{"formula": "Zr3Co11B4", "sg": "No. 191", "xc": "r2SCAN", "volume [Å^3/atom]": 11}
{"formula": "Ba2MgSe3", "sg": "No. 62", "xc": "r2SCAN+rVV10", "volume [Å^3/atom]": 31}
{"formula": "Mg4HgAl2Se8", "sg": "No. 3", "xc": "r2SCAN", "volume [Å^3/atom]": 26}
{"formula": "BPH", "sg": "No. 8", "xc": "r2SCAN", "volume [Å^3/atom]": 11}
{"formula": "wadsleyite (magnesium orthosilicate)", "experiment": "volume = 9.61 Å³/atom (diffraction)", "xc": "r2SCAN", "volume [Å^3/atom]": 10}
{"formula": "CdIn2GeN4", "sg": "No. 121", "xc": "r2SCAN+rVV10", "volume [Å^3/atom]": 14}
{"formula": "Bi2ZnF12", "sg": "No. 148", "xc": "r2SCAN+rVV10", "volume [Å^3/atom]": 13}
{"formula": "Ru4Si3", "sg": "No. 62", "xc": "r2SCAN", "volume [Å^3/atom]": 13}